GaAlN2 in P3m1 | first-order quasi-harmonic phonons in HSE06 (with r2SCAN's k-mesh correction) | volume at 300 K with vibrations by HSE06 10.97 Å³ per atom | share of the positive part of the expansion at 300 K that modes with a negative Grüneisen parameter cancel, by HSE06 0.00 %
Mg3ZnO4 in Pm-3m | first-order quasi-harmonic phonons in HSE06 (with r2SCAN's k-mesh correction) | volume at 300 K with vibrations by HSE06 9.57 Å³ per atom | share of the positive part of the expansion at 300 K that modes with a negative Grüneisen parameter cancel, by HSE06 0.00 %
CaFe2O4-type CaCo2O4 | first-order quasi-harmonic phonons in HSE06 (with r2SCAN's k-mesh correction) | volume at 300 K with vibrations by HSE06 9.36 Å³ per atom | share of the positive part of the expansion at 300 K that modes with a negative Grüneisen parameter cancel, by HSE06 0.00 %
ZrSnO4 in Cmmm | first-order quasi-harmonic phonons in HSE06 (with r2SCAN's k-mesh correction) | volume at 300 K with vibrations by HSE06 12.51 Å³ per atom | share of the positive part of the expansion at 300 K that modes with a negative Grüneisen parameter cancel, by HSE06 17 %
Lu2WO6 in P2/c | first-order quasi-harmonic phonons in HSE06 (with r2SCAN's k-mesh correction) | volume at 300 K with vibrations by HSE06 12.10 Å³ per atom | share of the positive part of the expansion at 300 K that modes with a negative Grüneisen parameter cancel, by HSE06 0.00 %; vs experiment: volume 11.96 Å³/atom (300 K, diffraction)
B27 TiSi | first-order quasi-harmonic phonons in HSE06 (with r2SCAN's k-mesh correction) | volume at 300 K with vibrations by HSE06 14.70 Å³ per atom | share of the positive part of the expansion at 300 K that modes with a negative Grüneisen parameter cancel, by HSE06 0.00 %
Sc3SeS2 in P-3m1 | first-order quasi-harmonic phonons in HSE06 (with r2SCAN's k-mesh correction) | volume at 300 K with vibrations by HSE06 18.59 Å³ per atom | share of the positive part of the expansion at 300 K that modes with a negative Grüneisen parameter cancel, by HSE06 0.00 %
Ca2PbSi3O9 in P-1 | first-order quasi-harmonic phonons in HSE06 (with r2SCAN's k-mesh correction) | volume at 300 K with vibrations by HSE06 13.47 Å³ per atom | share of the positive part of the expansion at 300 K that modes with a negative Grüneisen parameter cancel, by HSE06 0.00 %; vs experiment: volume 13.24 Å³/atom (diffraction)
CaHf15O31 in P1 | first-order quasi-harmonic phonons in HSE06 (with r2SCAN's k-mesh correction) | volume at 300 K with vibrations by HSE06 12.03 Å³ per atom | share of the positive part of the expansion at 300 K that modes with a negative Grüneisen parameter cancel, by HSE06 0.00 %
AgIn2PSe2 in I-4m2 | first-order quasi-harmonic phonons in HSE06 (with r2SCAN's k-mesh correction) | volume at 300 K with vibrations by HSE06 27.55 Å³ per atom | share of the positive part of the expansion at 300 K that modes with a negative Grüneisen parameter cancel, by HSE06 35 %
CaNi2Al in P6_3/mmc | first-order quasi-harmonic phonons in HSE06 (with r2SCAN's k-mesh correction) | volume at 300 K with vibrations by HSE06 18.17 Å³ per atom | share of the positive part of the expansion at 300 K that modes with a negative Grüneisen parameter cancel, by HSE06 1 %
wurtzite-stannite Cu2MgSiSe4 | first-order quasi-harmonic phonons in HSE06 (with r2SCAN's k-mesh correction) | volume at 300 K with vibrations by HSE06 22.56 Å³ per atom | share of the positive part of the expansion at 300 K that modes with a negative Grüneisen parameter cancel, by HSE06 7 %; vs experiment: volume 21.98 Å³/atom (293 K, diffraction)
C-type Lu2Si2O7 | first-order quasi-harmonic phonons in HSE06 (with r2SCAN's k-mesh correction) | volume at 300 K with vibrations by HSE06 12.70 Å³ per atom | share of the positive part of the expansion at 300 K that modes with a negative Grüneisen parameter cancel, by HSE06 27 %; vs experiment: volume 12.51 Å³/atom (293 K, diffraction)
CaLaMgTaO6 in P2_1 | first-order quasi-harmonic phonons in HSE06 (with r2SCAN's k-mesh correction) | volume at 300 K with vibrations by HSE06 12.48 Å³ per atom | share of the positive part of the expansion at 300 K that modes with a negative Grüneisen parameter cancel, by HSE06 0.00 %
GaAl2N3 in Cm | first-order quasi-harmonic phonons in HSE06 (with r2SCAN's k-mesh correction) | volume at 300 K with vibrations by HSE06 10.80 Å³ per atom | share of the positive part of the expansion at 300 K that modes with a negative Grüneisen parameter cancel, by HSE06 1 %
defect chalcopyrite HgGa2Te4 | first-order quasi-harmonic phonons in HSE06 (with r2SCAN's k-mesh correction) | volume at 300 K with vibrations by HSE06 33.06 Å³ per atom | share of the positive part of the expansion at 300 K that modes with a negative Grüneisen parameter cancel, by HSE06 0.00 %
PbGa2O4 in Ama2 | first-order quasi-harmonic phonons in HSE06 (with r2SCAN's k-mesh correction) | volume at 300 K with vibrations by HSE06 15.52 Å³ per atom | share of the positive part of the expansion at 300 K that modes with a negative Grüneisen parameter cancel, by HSE06 5 %; vs experiment: volume 15.07 Å³/atom (diffraction)
MgAgAs-type TiPtGe | first-order quasi-harmonic phonons in HSE06 (with r2SCAN's k-mesh correction) | volume at 300 K with vibrations by HSE06 17.49 Å³ per atom | share of the positive part of the expansion at 300 K that modes with a negative Grüneisen parameter cancel, by HSE06 0.00 %
zinc-blende AlAs | first-order quasi-harmonic phonons in HSE06 (with r2SCAN's k-mesh correction) | volume at 300 K with vibrations by HSE06 23.09 Å³ per atom | share of the positive part of the expansion at 300 K that modes with a negative Grüneisen parameter cancel, by HSE06 26 %; vs experiment: volume 22.67 Å³/atom (diffraction)
MgHfO3 in R-3 | first-order quasi-harmonic phonons in HSE06 (with r2SCAN's k-mesh correction) | volume at 300 K with vibrations by HSE06 11.63 Å³ per atom | share of the positive part of the expansion at 300 K that modes with a negative Grüneisen parameter cancel, by HSE06 0.00 %
MgGeO3 ilmenite | first-order quasi-harmonic phonons in HSE06 (with r2SCAN's k-mesh correction) | volume at 300 K with vibrations by HSE06 9.79 Å³ per atom | share of the positive part of the expansion at 300 K that modes with a negative Grüneisen parameter cancel, by HSE06 0.00 %; vs experiment: volume 9.67 Å³/atom (diffraction)
YNiGe in Pnma | first-order quasi-harmonic phonons in HSE06 (with r2SCAN's k-mesh correction) | volume at 300 K with vibrations by HSE06 17.82 Å³ per atom | share of the positive part of the expansion at 300 K that modes with a negative Grüneisen parameter cancel, by HSE06 0.00 %
Y2AlTe in Cmcm | first-order quasi-harmonic phonons in HSE06 (with r2SCAN's k-mesh correction) | volume at 300 K with vibrations by HSE06 27.38 Å³ per atom | share of the positive part of the expansion at 300 K that modes with a negative Grüneisen parameter cancel, by HSE06 0.00 %
double perovskite La2MgTiO6 | first-order quasi-harmonic phonons in HSE06 (with r2SCAN's k-mesh correction) | volume at 300 K with vibrations by HSE06 12.30 Å³ per atom | share of the positive part of the expansion at 300 K that modes with a negative Grüneisen parameter cancel, by HSE06 0.00 %; vs experiment: volume 12.10 Å³/atom (diffraction)
orthorhombic NiSi in Pnma | first-order quasi-harmonic phonons in HSE06 (with r2SCAN's k-mesh correction) | volume at 300 K with vibrations by HSE06 11.93 Å³ per atom | share of the positive part of the expansion at 300 K that modes with a negative Grüneisen parameter cancel, by HSE06 0.00 %; vs experiment: volume 12.10 Å³/atom (diffraction)